Calculated properties

Formula & Space group & Case & Functional & Remark & Result & measured \\
\hline
IrNaS$_{2}$ & R$\bar{3}$m & - & r2SCAN meta-GGA & - & minimum optical phonon frequency ω$_{min}$ at the Γ point (imaginary modes negative) 125.4 cm-1; mean clamped-ion dielectric constant 8.524; direction-averaged n(0) 2.920 & - \\
Hf$_{2}$S & P6$_{3}$/mmc & +2.4% (10$\bar{1}$0) biaxial strain & DFT (PBEsol) & - & minimum optical phonon frequency ω$_{min}$ at the Γ point (imaginary modes negative) 69.96 cm-1 & - \\
delafossite LaCuO2 & R-3m & - & SevenNet-0+D3(BJ) (machine-learned potential) & - & volume 17.9 Å³/atom & volume 18.10 Å³/atom (diffraction) \\
As$_{4}$Ca$_{2}$GeSn & I$\bar{4}$ & - & PET-MAD-S 1.6 (machine-learned potential) & - & volume 27.6 Å³/atom & - \\
chalcopyrite LiInS2 & I-42d & - & TM & - & electron band mass 0.31 mₑ & - \\
Be$_{2}$Cd$_{2}$HgSe$_{5}$ & R3m & lattice parameters set to Cd$_{2}$HgBe$_{2}$S$_{5}$ values & HSE06 hybrid DFT & - & mean nearest-neighbour distance 2.291 angstrom; d$_{avg}$ (Se site to first-shell neighbours) 2.347 angstrom & - \\
SrCuCl4 & I4/mcm & - & r2SCAN meta-GGA & not the ground state; without LO-TO splitting & ω$_{max}$(Γ) 290 cm-1 & - \\
InMnSn & Pmmm & - & DFT (PBEsol) & - & volume 20.6 Å³/atom & - \\
BiBrSe & P6$_{3}$mc & (0001) in-plane biaxial strain of +2.25%, no out-of-plane cell relaxation & rVV10 & - & total energy per atom referenced to zero strain 7.333 meV/atom; average of the two in-plane principal stresses (tension taken as positive) 1.546 GPa & - \\
Ca$_{2}$SSe$_{2}$Sr & Immm & -3.6% (001) biaxial strain & r2SCAN meta-GGA & - & volume 25.3 Å³/atom & - \\
Al$_{3}$In$_{2}$N$_{5}$ & R$\bar{3}$m & under 5 GPa pressure & PET-OMat-S (machine-learned potential) & - & volume 10.0 Å³/atom & - \\
Rh3Ga2Al & P4/mmm & - & BEEF-vdW & - & computed band gap E$_{g}$ 0.00 eV & - \\
Al$_{2}$GaGeLa$_{2}$ & P$\bar{6}$m2 & +1% (0001) biaxial strain & HSE06 hybrid DFT & without LO-TO splitting & ω$_{max}$(Γ) 340 cm-1 & - \\
LiLuNiSn & F$\bar{4}$3m & -1% (001) biaxial strain & SevenNet-l3i5 (machine-learned potential) & - & minimum optical phonon frequency ω$_{min}$ at the Γ point (imaginary modes negative) 113.6 cm-1 & - \\
AuHfSnZr$_{5}$ & Pmm2 & - & r2SCAN+SOC & - & N(E) within ~0.4 eV of E$_{F}$ 0.795 states/eV per atom & - \\
Mo$_{6}$Ta$_{4}$TiZr & C2/m & under 5 GPa pressure & EAM (force field) & without LO-TO splitting & ω$_{max}$(Γ) 284 cm-1 & - \\
CrB-type BV & - & -1.2% (100) biaxial strain & r2SCAN meta-GGA & - & first-shell B bond distance (max.) 1.771 angstrom; lattice strain Δd/d$_{0}$ of the (100) planes 0.657 % & - \\
Pt$_{3}$Si$_{2}$Sr & P6/mmm & lattice parameters set to SrPt$_{3}$Ga$_{2}$ values & HSEsol+SOC & - & computed band gap E$_{g}$ 0.00 eV & - \\
half-Heusler AsCoZr & - & - & PET-OMat-S (machine-learned potential) & - & heat of formation -0.88 eV atom⁻¹ & - \\
Pb$_{2}$SeTe & P4/nmm & - & r2SCAN meta-GGA & without LO-TO splitting & ω$_{max}$(Γ) 122 cm-1 & - \\
S$_{3}$Se$_{3}$TiZr$_{2}$ & P3m1 & - & rVV10 & - & computed band gap E$_{g}$ 0.22 eV & - \\
Ag$_{6}$Ca$_{3}$Ga$_{2}$Sr & R3m & - & PET-OMat-S (machine-learned potential) & - & heat of formation -0.33 eV atom⁻¹ & - \\
V4W & R-3m & at 12 GPa & DFT (PBEsol) & - & N(E) within ~0.2 eV of E$_{F}$ 1.309 states/eV per atom & - \\
AlGaTe$_{2}$ & P$\bar{6}$m2 & - & PET-OMAD-S+D3(BJ) (machine-learned potential) & - & minimum optical phonon frequency ω$_{min}$ at the Γ point (imaginary modes negative) 21.32 cm-1 & - \\
AlBa$_{2}$Zn & P4/mmm & - & DFT (PBEsol) & without LO-TO splitting & ω$_{max}$(Γ) 176 cm-1 & - \\
Zn3WN4 & I-42m & - & r2SCAN meta-GGA & - & volume 12.2 Å³/atom & - \\
W2AlC & P63/mmc & - & HSE06 hybrid DFT & - & volume 13.1 Å³/atom & - \\
Ru$_{2}$TiY & P4/mmm & - & r2SCAN meta-GGA & - & a 3.189 angstrom; lattice parameter c 6.625 angstrom; theoretical density 8.353 g cm⁻³; mean nearest-neighbour distance 2.741 angstrom & - \\
CdZn3Se3Te & R3m & - & mTASK & - & electron band mass 0.16 mₑ & - \\
Ag$_{4}$SbSn & P4/mmm & - & PET-MAD-S 1.6 (machine-learned potential) & without LO-TO splitting & ω$_{max}$(Γ) 147 cm-1 & - \\
CN$_{4}$Ti$_{2}$ & P$\bar{3}$m1 & lattice parameters set to Hf$_{2}$CN$_{4}$ values & DFT-LDA & - & computed band gap E$_{g}$ 0.78 eV & - \\
Rb2LiScF6 & No. 225 & fixed Rb2LiGaF6 cell & r2SCAN meta-GGA & - & computed band gap E$_{g}$ 7.63 eV & - \\